Calculated properties

[r2SCAN] SnO, neutral O vacancy in a sheet, 36-atom cell: calculated widest gap in the density of states around EF = 1.563 eV, calculated E_LUMO − E_HOMO = 1.563 eV
[r2SCAN] (110)-oriented zinc-blende GaP surface in F-43m, film thickness 11.5 Å (remark: doubtful: it includes the strain energy of another functional's geometry): surface energy = 0.91 J/m² [expt.: surface energy 1.9 J/m² (zinc-blende, (110) face)]
[PW91] (001)-oriented Ruddlesden-Popper Ba2SnO4 surface, film thickness 6.6 Å: VBM depth below vacuum = 3.64 eV
[AM05] tetragonal perovskite BaTiO3, neutral missing barium atom, 30-atom host supercell (remark: doubtful: the moment doesn't fit the electron count, so bands are partly filled on this k-mesh): total spin moment ms of the cell = 0.503 Bohr magnetons, maximum spin magnetic moment on a single atom = 0.051 Bohr magnetons
[PW91] (110)-oriented Ba2YNbO6 surface in Fm-3m, film thickness 6.0 Å: conduction band minimum below the vacuum level = 2.02 eV
[PBE+D3] (110)-oriented ordered Sn0.5Si0.5O2 surface in C2221, film thickness 15.3 Å: conduction band minimum below the vacuum level = 5.90 eV
[PBEsol] D022 VPt3 in I4/mmm, (100) surface, 5.8 Å film: calculated bandgap = 0.00 eV
[WC] BaLa2HfO6 in P21/c: CBM effective mass = 0.66 m_0
[PW91] Mn3Ir, (0001) thin film, approximately 8 Å thick: near-Fermi-level density of states (DOS, window half-width ≈ 0.2 eV) = 1.198 states/eV per atom
[PBEsol] cubic SrTiO3, neutral missing strontium atom, 35-atom supercell, referenced to the pure elements: defect formation enthalpy ΔHf = 8.75 eV
[LDA] ordered Sn0.25Ge0.75O2 in Immm: alloy formation enthalpy from the P42/mnm parent compounds SnO2 and GeO2 = 38.92 meV per atom
[r2SCAN] Zr2Au in I4/mmm, (100) surface, 8.3 Å film: surface energy = 1.91 J/m²
[PBEsol] (11-20)-oriented Al3B2P2As3 surface in R3m, film thickness 7.5 Å (remark: doubtful: it includes the strain energy of another functional's geometry): surface energy = 0.83 J/m²
[r²SCAN+rVV10] NdMn2Si2 in I4/mmm: near-Fermi-level density of states (DOS, window half-width ≈ 0.4 eV) = 0.653 states/eV per atom, electron spin polarization in an energy window around EF = -16.37 %, maximum spin magnetic moment on a single atom = 2.978 Bohr magnetons [expt.: ordered moment 2.83 μB (for Nd, 1.6 K, neutron diffraction)]
[PBE+D3(BJ)] (001)-oriented S surface in Cmmm, film thickness 10.3 Å: vacuum work function = 5.56 eV [expt.: S (Fddd): work function 5.4 eV]
[rSCAN] GeSi7 in P3m1, neutral Xe interstitial, 32-atom cell, Ge-rich (remark: doubtful: it includes the strain energy of another functional's geometry): defect formation enthalpy ΔHf = 8.38 eV
[LDA] NbN, (11-20) thin film, approximately 9 Å thick: vacuum work function = 4.35 eV
[PBEsol] (11-20)-oriented NiAs-type ZrTe surface, film thickness 7.4 Å: near-Fermi-level density of states (DOS, window half-width ≈ 0.4 eV) = 0.676 states/eV per atom
[PBE] ordered CsPbBr1.5Cl1.5 in Fmmm: calculated bandgap = 1.74 eV [expt.: CsPbBr1.5Cl1.5 (alloy, Pnma): band gap 2.72 eV]
[PBE] GeSi3C3Sn in P3m1: unit-cell edge length a = 3.378 angstrom, c-axis lattice parameter = 11.58 angstrom
[PBE] AlCu in C2/m, (100) surface, 12.9 Å film: average nearest-neighbour interatomic distance = 2.585 angstrom, extent of the slab's atomic coordinates along the surface normal = 10.84 angstrom, minimum nearest-neighbour distance = 2.562 angstrom
[HSE06@PBE] Li2IrReO6 in R3: calculated widest gap in the density of states around EF = 1.140 eV, calculated E_LUMO − E_HOMO = 1.140 eV
[PBEsol] (100)-oriented Sr2CuO3 surface in Immm, film thickness 3.6 Å (remark: doubtful: it includes the strain energy of another functional's geometry): surface energy = 1.10 J/m²
[r²SCAN+rVV10] MoTaS2Se2 in P-6m2, iodine atom occupying a sulfur lattice site, site fraction 1/8 (remark: doubtful: it includes the strain energy of another functional's geometry): substitutional energy = 0.49 eV
[PBE] ordered Zr0.5Ti0.5Si2 in Amm2: unit-cell edge length a = 3.626 angstrom, lattice parameter b = 3.623 angstrom, c-axis lattice parameter = 14.24 angstrom, mass per unit volume = 4.463 g/cm3, average nearest-neighbour interatomic distance = 2.544 angstrom, minimum nearest-neighbour distance = 2.408 angstrom
[r²SCAN+rVV10] LaY4N5 in R-3m: calculated minimum direct band gap = 0.734 eV
[PBEsol] (100)-oriented ordered In0.8Al0.2P0.4As0.6 surface in I-4m2, film thickness 8.4 Å: VBM depth below vacuum = 5.09 eV
[PBE] FeCo8Se8 in Fm-3m: near-Fermi-level density of states (DOS, window half-width ≈ 0.4 eV) = 0.563 states/eV per atom
[LDA] SnS2 in Fd-3m: average volume per atom = 22.3 Å³ per atom
[LDA] GaAs, (10-10) thin film, thickness ~10 Å, Sb replacing the outermost As atoms: calculated minimum direct band gap = 0.269 eV
[r2SCAN] cubic InN: average volume per atom = 15.7 Å³ per atom [expt.: InN (P63mc): volume 15.39 Å³/atom (diffraction)]
[PBEsol] TaWMo3P5 in P3m1, neutral missing molybdenum atom (site 1 of 3), 30-atom host supercell: near-Fermi-level density of states (DOS, window half-width ≈ 0.4 eV) = 0.366 states/eV per atom